First-principles data

With r2SCAN, we obtain for Au2CsCl2I (#11) (remark: doubtful: two programs disagree under PBEsol) a harmonic average of the effective mass of holes over crystal directions of 1.659 m₀.

With HSE06+D3(BJ), we obtain for ZrS2 (#166) (under biaxial strain of -3% in the (0001) plane) a computed energy band gap of 1.27 eV. As measured, unstrained ZrS2 (P-3m1) has a band gap of 1.78 eV (single crystal, optical absorption).

Calculations on ordered Ge0.5Si0.5C (#115) (under biaxial strain of +1% in the (001) plane) with r2SCAN yield a strain energy Es of 2.787 meV/atom and a mean in-plane normal stress in the tension-positive convention of 4.069 GPa.

Calculations on monoclinic ZrO2 (P21/c) (-3.6% uniaxial strain along [010], other dimensions held) with PBEsol0 yield a computed min. direct gap of 6.430 eV. As measured, unstrained ZrO2 (monoclinic, P21/c) has a smallest direct gap of 5.3 eV (electron energy loss spectroscopy).

Calculations on SnZrTiC (#186) with PBEsol yield a minimum optical phonon frequency ω_min at the Γ point (imaginary modes negative) of 68.78 cm^-1, a 300 K lattice-scattering resistivity in the basal plane of 13.16 μΩ·cm, a c-axis resistivity due to electron-phonon scattering at 300 K of 27.39 μΩ·cm, a dimensionless electron–phonon coupling λel-ph of 0.293 and a mean free path le of conduction electrons at 300 K of 9.734 nm.

With r2SCAN, we obtain for YTa2Ge2 (I4/mmm) a cell volume per atom of 19.4 A^3/atom.

With BEEF-vdW, we obtain for ScSe2 (#12) a cell volume per atom of 22.2 A^3/atom.

Calculations on ordered Mg0.4Cd0.6S0.8Se0.2 (#160) with HSE06 yield a lattice parameter a of 4.135 angstrom, a c lattice constant of 50.71 angstrom, a ρ_calc of 3.934 g cm⁻³ and a mean nearest-neighbor separation of 2.512 angstrom.